Task: estimate the DFT-HSE06 result for Sc4InAl3N8 in C2/m (+1% [100] uniaxial strain).
Answer: theoretical direct band gap 2.658 eV

Task: estimate the DFT-PBEsol result for Mg3ZnO4 in Pm-3m ([001], [110] shear strain component = +2.25%).
Answer: theoretical direct band gap 3.266 eV

Task: estimate the MACE-MPA-0 (machine-learned potential) result for Sc2Ti2O7 in C2/m (+1.5% [100] uniaxial strain).
Answer: elastic strain energy 1.711 meV atom⁻¹ and uniaxial stress σ (positive in tension) 2.682 GPa

Task: estimate the CHGNet 0.3.0 (machine-learned potential) result for Hf2TiVO8 in P2.
Answer: V/N 12.9 Å³/atom

Task: estimate the DFT-PBE result for beta-cristobalite SiO2 in Fd-3m.
Answer: V/N 17.3 Å³/atom
In the lab, SiO2 (Fd-3m) shows a volume of 15.04 Å³/atom (diffraction).

Task: estimate the DFT-PBE result for SnGeSe2 in R-3m (+3% (11-20) biaxial strain).
Answer: elastic strain energy 14.07 meV atom⁻¹ and mean in-plane stress (negative in compression) 2.939 GPa

Task: estimate the DFT (LDA) result for ScCdInO4 in Imma.
Answer: theoretical band-gap energy 1.72 eV

Task: estimate the DFT (LDA) result for Al3P2As in P3m1 (remark: without LO-TO splitting).
Answer: maximum zone-center phonon frequency (no LO-TO splitting) 442 cm-1

Task: estimate the rVV10 result for SnZnSeTe in R3m (remark: without LO-TO splitting).
Answer: maximum zone-center phonon frequency (no LO-TO splitting) 198 cm-1

Q: What does MACE-MPA-0 (machine-learned potential) give for KLaNb2O6 in P4/mmm?
A: The V/N is 13.5 Å³/atom.

Task: estimate the LAK result for t-PtBi2.
Answer: electronic density of states near the Fermi level (within about 0.4 eV) 0.377 states/eV per atom

Task: estimate the revPBE+D3(BJ) result for Ga4AlP5 in Imm2 (-1.2% biaxial strain in the (001) plane).
Answer: hole conductivity effective mass (directional harmonic mean) 0.241 m₀

Q: What does DFT-PBEsol give for Hf3Ti2N5 in R-3m (+2% [0001] uniaxial strain)?
A: The electronic density of states near the Fermi level (within about 0.2 eV) is 0.389 states/eV per atom, the elastic strain energy is 4.691 meV atom⁻¹ and the uniaxial stress σ (positive in tension) is 7.247 GPa.

Task: estimate the SCAN result for Ti4IrCu3 in P4/mmm (remark: doubtful: it includes the strain energy of another functional's geometry).
Answer: formation energy -0.39 eV per atom

Task: estimate the DFT-PBEsol result for Sb3Ga3P2As4 in Cm.
Answer: V/N 23.4 Å³/atom

Q: What does DFT-HSE06 give for Ge3Si5 in R3m (same cell size and shape as Sn3Si5)?
A: The theoretical band-gap energy is 0.60 eV.